Computed values

Crystal  Symmetry  Case  Functional  Remark  Result  lab value
InAl2B2Sb4As  Imm2  -  DFT (PBEsol)  -  formation energy from the elements 0.2 eV per atom  -
AgInAl5  P4/mmm  -  DFT (r2SCAN)  -  volume per atom 19 Å^3/atom  -
Ba3SrTa2O9  P63/m  at 6 GPa  DFT (PBEsol)  -  volume per atom 15 Å^3/atom  Ba3SrTa2O9 (P63/m) at ambient pressure: volume 16.35 Å³/atom (diffraction)
rhombohedral HfSTe  R-3m, rhombohedral  at 8 GPa  r²SCAN+rVV10  -  a-axis lattice constant 3.649 Å; length of lattice vector c 35.69 Å; mass per unit volume 8.187 g/cm3; mean nearest-neighbor separation 2.603 Å; shortest center-to-vertex distance in the Hf coordination polyhedron 2.487 Å; largest Hf–ligand distance in the first coordination shell 2.487 Å  -
monoclinic NbPtS₄  P2/m, monoclinic  -  rev-vdW-DF2  -  formation energy from the elements -0.7 eV per atom  -
Ta2MoGe2Si4  C222  -  DFT (PBEsol)  -  computed bandgap 0.0 eV  -
Ta2Mn3Al  Cmmm  -1.2% biaxial strain in the (001) plane  DFT (r2SCAN)  -  net spin moment 0.3 μB/atom  -
tetragonal HfIrGa₅  P4/mmm, tetragonal  -  PET-MAD-S 1.6 (machine-learned potential)  without LO-TO splitting  highest phonon wavenumber at q = 0 (without LO–TO splitting) 238 cm⁻¹  -
cubic lithium gallium nitride  Ia-3, cubic  -3% biaxial strain in the (110) plane  DFT (PBEsol)  -  reciprocal of the direction-averaged inverse hole effective mass 0.714 m0; energy relative to the unstrained structure 13.72 meV atom⁻¹; avg. in-plane stress (+ = tension) -8.505 GPa  -
orthorhombic Ta₂TiMo₉  Immm, orthorhombic  -  DFT (r2SCAN)  -  mass per unit volume 11.04 g/cm3; mean nearest-neighbor separation 2.720 Å; a-axis lattice constant 4.475 Å; unit-cell parameter b 8.989 Å; length of lattice vector c 9.518 Å; mean distance between the tantalum site and the 14 closest atoms 2.933 Å  -
trigonal GaAl₂Sb₃  P3m1, trigonal  P3m1 order with 17% unlike pairs  DFT (r2SCAN)  -  formation energy from the elements -0.2 eV per atom  -
tetragonal FePd₄Zn  P4/mmm, tetragonal  +3.6% shear strain between [110] and [001]  DFT (r2SCAN)  not the ground state  net spin moment 0.0 μB/atom  -
cubic Cs₂LaRuO₆  Fm-3m, cubic  -  DFT (r2SCAN)  -  mass per unit volume 6.135 g/cm3; mean nearest-neighbor separation 2.187 Å; a-axis lattice constant 8.669 Å; mean distance between the cesium site and the 12 closest atoms 3.077 Å  -
triclinic Sr₂HfBiO₆  P-1, triclinic  -  DFT-LDA  -  density of electronic states g(E) within roughly 0.2 eV on either side of the Fermi level 0.276 states/eV per atom  -
tetragonal Cu₄AgAl₅  P4/mmm, tetragonal  +2.4% uniaxial strain along [110], other dimensions held  DFT (PBEsol)  -  density of electronic states g(E) within roughly 0.2 eV on either side of the Fermi level 0.330 states/eV per atom  -
orthorhombic AuIn  Pnma, orthorhombic  +1.2% uniaxial strain along [100]  DFT (PBEsol)  -  density of electronic states g(E) within roughly 0.2 eV on either side of the Fermi level 0.287 states/eV per atom; energy relative to the unstrained structure 0.600 meV atom⁻¹; tension-positive uniaxial stress 0.735 GPa  -
tetragonal MoCo₃Pt₂Ni₂  P-4m2, tetragonal  at 4 GPa  hybrid DFT (HSE06)  -  density of electronic states g(E) within roughly 0.2 eV on either side of the Fermi level 0.481 states/eV per atom; spin polarization P close to the Fermi level 20.54 %; max. atomic spin moment ms 2.122 μ_B  -
cubic PbTi₂SnO₆  Fm-3m, cubic  at 2 GPa  hybrid DFT (HSE06)  -  computed bandgap 2.2 eV  -
orthorhombic TaV₂  Cmmm, orthorhombic  +1.6% uniaxial strain along [100]  PBEsol+DMFT  -  computed bandgap 0.0 eV  unstrained TaV2 (C-15, Fd-3m): band gap 0 eV (a metal, no gap)
monoclinic ordered AlGaS₂.₅Se₀.₅  C2, monoclinic  -  B1WC  -  computed bandgap 2.1 eV  -
tetragonal Al₃B₂Sb₅  I-4m2, tetragonal  -3% biaxial strain in the (001) plane  DFT (PBEsol)  -  computed lowest direct bandgap 0.165 eV  -
LuAg2  P6/mmm  on the lattice of LuIn2  WC  -  density of electronic states g(E) within roughly 0.2 eV on either side of the Fermi level 0.738 states/eV per atom; Fermi velocity averaged over the Fermi surface 5.373 10⁵ m/s  -
orthorhombic La₂MnCuSi₄  Amm2, orthorhombic  -  MS-B86bl  doubtful: it includes the strain energy of another functional's geometry  formation energy from the elements -0.5 eV per atom  -
Sr2GeO4  Fddd  +1.6% uniaxial strain along [100]  DFT (PBEsol)  -  volume per atom 16 Å^3/atom  -